Simulation summary

| Compound | Symmetry | Case | Functional | Result | experiment |
|---|---|---|---|---|---|
| La$_2$Cu$_3$Al | #194 | La$_{Al}^{×}$ center, supercell of 36 atoms | r2SCAN | average nearest-neighbor outward relaxation at the defect site 0.327 Å; maximum host-atom displacement 0.435 Å | - |
| TaRhSi | #62 | - | r2SCAN | a 6.381 Å; b lattice parameter 3.742 Å; unit-cell edge length c 7.297 Å | a = 6.366, b = 3.747, c = 7.298 Å (on the paper's own axes) |
| BeZn$_4$Se$_3$Te$_2$ | #44 | - | PBEsol | bulk modulus B 61 GPa | - |
| NaCuTiF6 | P312 | - | PET-MAD-S 1.6 (machine-learned potential) | cell volume per atom 12 A^3/atom | - |